Simulation summary

Crystal  Space group  Theory  Remark  Theoretical band gap [eV]  expt.
cubic double perovskite Cs₂AgInBr₆  -  r2SCAN+rVV10  -  0.7  optical gap = 2.36 eV (powder, diffuse reflectance)
Pb₃Se₂Cl₂  C2/m  hybrid DFT (HSE06)  -  1.8  -
Sc-Zr-Ni compound Sc₂ZrNi₂  P4/mbm  DFT (r2SCAN)  -  0.0  -
Th-Pt compound ThPt₂  I4/mmm  DFT (r2SCAN)  -  0.0  band gap = 0 eV (metallic, no gap)
Mg3ReH7  P63/mmc  hybrid DFT (HSE06)  -  3.7  -
NaMgPuCl6  P-31c  hybrid DFT (HSE06)  -  3.6  -
manganese iron oxide Mn₃Fe₅O₁₂  P1  hybrid DFT (HSE06)  -  2.2  -
WC-type VN  -  hybrid DFT (HSE06)  -  0.0  VN (NaCl type, Fm-3m): band gap = 0 eV (a metal, no gap)
potassium copper arsenide K₅CuAs₂  R3̄m  r2SCAN+rVV10  -  1.2  -
strontium tin oxide Sr₆Sn₂O  P2₁/c  hybrid DFT (HSE06)  -  0.5  -
gold tin antimonide Au₃Sn₂Sb  C2/c  DFT (r2SCAN)  -  0.0  -
silver manganese telluride AgMnTe₂  P2₁/m  r2SCAN+rVV10  -  0.0  -
BiMn2GaS6  P21/m  hybrid DFT (HSE06)  -  0.0  -
CdPa2O6  Immm  hybrid DFT (HSE06)  -  4.2  -
SiO₂  Cmcm  hybrid DFT (HSE06)  -  7.2  SiO2 (amorphous, fused silica): band gap = 9.0 eV (298 K)
PbBi2RuO8  P2/m  hybrid DFT (HSE06)  -  0.0  -
Tm₆SeO₁₂  R3̄  hybrid DFT (HSE06)  4f levels left out  3.9  -
weberite-type Gd₃TaO₇  C222₁  hybrid DFT (HSE06)  -  5.1  -
Ba2BiAlS5  Cmc21  hybrid DFT (HSE06)  -  2.8  -
rubidium thallium mercury bromide Rb₂Tl₂HgBr₆  C2/m  hybrid DFT (HSE06)  -  2.8  -
scandium zirconium antimonide ScZr₂Sb  Cmcm  DFT (r2SCAN)  -  0.0  -
C₆H₁₆Br₆N₄O₄Re  P1̄  hybrid DFT (HSE06)  -  2.9  -
Cr-Mn-Rh compound Cr₃MnRh₁₂  P4/mmm  DFT (r2SCAN)  -  0.0  -
La₄N₂Te₂S  C2/m  hybrid DFT (HSE06)  -  1.2  -